With GGA-PBEsol, we obtain for AlRhY$_{2}$ (space group No. 225) a volume of 21.2 Å^3/atom.

Calculations on Ta$_{4}$PTe$_{4}$ (space group No. 59) with r2SCAN+rVV10 yield a volume of 24.7 Å^3/atom.

Calculations on Be$_{5}$NiCo$_{2}$ (space group No. 123) with GGA-PBEsol yield a volume of 8.3 Å^3/atom.

Calculations on ThIr2 (space group Fd-3m) with r²SCAN yield a volume of 18.8 Å^3/atom. Experimentally, it has a volume of 18.60 Å³/atom (diffraction).

Calculations on Bi$_{4}$La$_{3}$Ba (space group No. 221) with r²SCAN yield a volume of 38.7 Å^3/atom.

With r2SCAN+rVV10, we obtain for AgSr$_{2}$LiSb$_{2}$ (space group No. 187) a volume of 27.9 Å^3/atom.

Calculations on Li$_{2}$N (space group No. 225) with r²SCAN yield a volume of 9.3 Å^3/atom.

With r²SCAN, we obtain for Y$_{2}$TeF$_{4}$ (space group No. 166) a volume of 15.5 Å^3/atom.

With r²SCAN, we obtain for Ca$_{2}$Rb$_{2}$TeO$_{6}$ (space group No. 12) a volume of 17.3 Å^3/atom.

With r²SCAN, we obtain for Al$_{6}$Pd$_{3}$Li (space group No. 164) a volume of 15.9 Å^3/atom.

Calculations on Zr2Ru2SbTe (space group P-4m2) with r²SCAN yield a volume of 20.9 Å^3/atom.

With r2SCAN+rVV10, we obtain for SnLi$_{4}$Sb$_{3}$ (space group No. 123) a volume of 21.2 Å^3/atom.